Simulation summary

When tetragonal BaSF(113) surface [P4/nmm] is calculated with r2SCAN (remark: perhaps lowered by a distortion), the surface energy γ is 0.04 J m-2.
We ran r2SCAN on orthorhombic CoNiPt(151) surface [Cmcm] and found that its work function Φ is 4.91 eV.
When trigonal Li₇Si₂ [P-3m1] (spin-orbit: if heavy) is calculated with r2SCAN, the r2SCAN resistivity of a square wire of width 8 nm at 300 K, including any spin-orbit correction is 38.0 micro-ohm cm.
When rhombohedral Ba₄RuO₆ [R-3c] is calculated with r2SCAN, the bulk modulus K is 88 GPa.
We ran RPBE against the same structure relaxed again on tetragonal AlAsO₄ [I4₁md] (compare: structure) and found that its relative energy ΔE_RPBE with respect to the trial's reported lower-energy structure is 153 meV atom⁻¹.
We ran r2SCAN on tetragonal Ag₃SbTe₄ [I-42m] and found that its crystal density is 5.97 g/cm3, its energy relative to competing phases is 43 meV atom⁻¹, its cohesive energy Ec is 2.58 eV atom⁻¹ and its D(EF) is 0.10 per eV per atom.
When rhombohedral KYHf₃CN₄ [R3m] is calculated with HSE06, the calculated direct band gap is 1.99 eV.
When tetragonal Ca₃SnSe₂S₂ [P4/mmm] is calculated with r2SCAN+rVV10, the bulk modulus K is 58 GPa.
We ran HSE06 on tetragonal GaP [P4₂/mnm] and found that its κ_lat (a axis, 300 K, HSE06 BTE) is 51.49 W/(m·K), its κ_lat along the b axis at 300 K from the phonon Boltzmann equation in HSE06 is 51.49 W/(m·K), its lattice part of the thermal conductivity parallel to c at 300 K (Boltzmann transport theory, HSE06 hybrid DFT) is 71.13 W/(m·K), its phonon mean-free-path at a normalised accumulated thermal conductivity of 0.5 at 300 K (Peierls–Boltzmann equation, HSE06) is 629.8 nm, its direction-averaged LTC in the isotopically pure limit at 300 K (phonon BTE at the HSE06 level) is 60.69 W/(m·K) and its proportion of heat-carrying phonon scattering due to 4-phonon interactions at 300 K (Peierls-Boltzmann equation, HSE06 hybrid functional) is 12.6 %. Experimentally, GaP (F-43m) has a thermal conductivity of 77 W/(m K) (300 K, handbook value) and a thermal conductivity of 110 W/(m K) (300 K).
We ran PBEsol, with HSE06's band energies on tetragonal BaSrHgSn [P4/nmm] (carriers: holes) and found that its thermopower magnitude at a hole density of 10¹⁸ cm⁻³ from the same model is 440 μV/K and its hole DOS effective mass from the HSE06 band structure is 0.87 m0.
We ran HSE06, of the electrons alone, at long wavelengths on orthorhombic TiO₂ [Pbcn] and found that its n is 2.446 and its linear birefringence is 0.129. Experimentally, TiO2 (phase not stated) has a refractive index of 2.71. Experimentally, TiO2 (rutile, P42/mnm) has a size of the birefringence of 0.287 (at 589 nm).
When LaSbTe3 [Pnma] is calculated with rev-vdW-DF2, the net magnetic moment μ is 0.00 μ_B/atom.